PBE0 predicts that SnSi4 in C2/m has a calculated band gap of 1.30 eV.

hybrid DFT (HSE06) gives TiV2C2 in Immm a calculated band gap of 0.00 eV.

HSE12s gives BaAu2ZnIn in F222 a calculated band gap of 0.00 eV.

hybrid DFT (HSE06) predicts that BaRu2S4O2 in C2 (lattice fixed to that of CaRu2S4O2) has a calculated band gap of 0.00 eV.

DFT (r2SCAN) gives MnAu5 in P-62m (+4.5% shear strain between [0001] and [1-100]) a calculated band gap of 0.00 eV.

BEEF-vdW gives HfTi2V6Mn3 in Immm (-1.2% biaxial strain in the (001) plane) a calculated band gap of 0.00 eV.

hybrid DFT (HSE06) gives InGa4P5 in Imm2 a calculated band gap of 2.21 eV.

hybrid DFT (HSE06) gives Cu2GeTe3 in Imm2 (-1.5% [001] uniaxial strain) a calculated band gap of 0.00 eV.

Measurements on Cu2HgSnS4 (I-42m) find a band gap of 0.83 eV (powder, UV/Vis/NIR diffuse reflectance). hybrid DFT (HSE06) predicts that stannite Cu2HgSnS4 has a calculated band gap of 0.81 eV.

MN12-SX gives HfIrCoAl in F-43m a calculated band gap of 0.00 eV.

r²SCANh gives K2ClBr in P4/mmm a calculated band gap of 6.02 eV.

PBE0 gives Cd6SSe2Te3 in P3m1 a calculated band gap of 1.59 eV.